First-principles data

HSE06@PBE gives a sheet of BiSbSTe2 [R3m] (2-layer stack) a calculated smallest direct gap of 0.850 eV.
HSE06@PBE predicts that PbSnO2 [Imma] has a calculated smallest direct gap of 2.460 eV.
HSE03 gives In2PAs [P3m1] a calculated smallest direct gap of 0.518 eV.
Measurements on bulk ZnO (P63mc) find a band gap of 3.37 eV (300 K). HSE06@PBE predicts that a (10-10)-oriented surface of wurtzite ZnO (11.2 Å thick layer) has a calculated smallest direct gap of 2.555 eV.
Experiment gives BP (F-43m) a smallest direct gap of 4.25 eV (film, photo- and electroreflectance). DFT-PBE predicts that a (110)-oriented surface of cubic BP (20.9 Å thick layer) has a calculated smallest direct gap of 1.408 eV.
Experiment gives bulk ZnGeP2 (chalcopyrite, I-42d) a smallest direct gap of 2.37 eV (298 K). PBE+D3(BJ) predicts that a (110)-oriented surface of chalcopyrite ZnGeP2 [I-42d] (7.8 Å thick layer) has a calculated smallest direct gap of 1.097 eV.
In the lab, bulk GeO2 (rutile, P42/mnm) shows a band gap of 4.6 eV. GLLB-SC gives the (101) surface of rutile GeO2 [P42/mnm] (4.8 Å film) a calculated smallest direct gap of 6.247 eV.
In experiments on bulk HfO2 (monoclinic, P21/c), the smallest direct gap is 5.61 eV (powder, 300 K, diffuse reflectance). HSE06@PBE predicts that the (100) surface of HfO2 [P42/nmc] (19.5 Å film) (remark: doubtful: the k-points may have missed a band edge, or a crossing of bands) has a calculated smallest direct gap of 5.447 eV.
HSE06@PBE gives a sheet of LiO4I [I41/a] (1-layer) a calculated smallest direct gap of 5.018 eV.
PBE0@PBE gives a (11-20)-oriented surface of Ga3PAs2 [P3m1] (3.9 Å thick layer) a calculated smallest direct gap of 3.235 eV.
DFT-PBE gives a (110) film of InAs (film thickness ~13 Å) a calculated smallest direct gap of 0.487 eV.
DFT-HSE06 predicts that a (010)-oriented surface of Al6As2PSb3 [Cm] (18.7 Å thick layer) has a calculated smallest direct gap of 1.614 eV.
r2SCANh predicts that KAgSb2S4 [C2] has a calculated smallest direct gap of 1.708 eV.
optB86b-vdW predicts that a sheet of InGaSSe [R3m] (3 layers) has a calculated smallest direct gap of 0.976 eV.
DFT-PBEsol predicts that a (100)-oriented surface of Ba2CaB2O6 [C2/m] (8.4 Å thick layer) has a calculated smallest direct gap of 3.081 eV.
revPBE predicts that half-Heusler NbRuSb [F-43m] has a calculated smallest direct gap of 1.433 eV.